First-principles data

formula; symmetry; system; method; remark; result; measured
CuHg2GaS4; #82; constrained to the CuHg2GaSe4 lattice; DFT (PBEsol); -; calculated electronic band gap 0.0 eV; -
MgYAu4; #216; -; PBEsol+SOC; -; mean density of states in a window of roughly ±0.2 eV centred on E_F 0.561 states/eV per atom; -
SrPb3Se4; #65; -; BEEF-vdW; -; lowest ω_opt(Γ) (< 0 if imaginary) 23.01 cm⁻¹; -
C40 TaGe2; -; external pressure of 15 GPa; r²SCAN+SOC; -; volume 15 Å³ per atom; TaGe2 (P6222) at ambient pressure: volume 15.79 Å³/atom (diffraction)
Pb4HgSSe4; #160; -; DFT (PBEsol); without LO-TO splitting; highest optical phonon frequency at Γ 217 cm⁻¹; -
Mo3Rh; #225; -; HISS; -; lowest ω_opt(Γ) (< 0 if imaginary) -212.8 cm⁻¹; -
Ba4PBiO; #107; -; SevenNet-l3i5 (machine-learned potential); without LO-TO splitting; highest optical phonon frequency at Γ 229 cm⁻¹; -
MgCd2SeTe2; #156; -; DFT (PBEsol); -; formation energy from the elements -0.6 eV/atom; -
Ba3Hf3Sb2P4; #2; -; DFT (PBEsol); without LO-TO splitting; highest optical phonon frequency at Γ 314 cm⁻¹; -
YFI2; #194; -; DD-RSH-CAM; -; calculated electronic band gap 4.5 eV; -
PtPdCu6; P4/mmm; -; hybrid DFT (HSE06); -; calculated electronic band gap 0.0 eV; -
NiCo2SiGe; #187; -; DFT (r2SCAN); -; ρ(300 K) 18 micro-ohm cm; -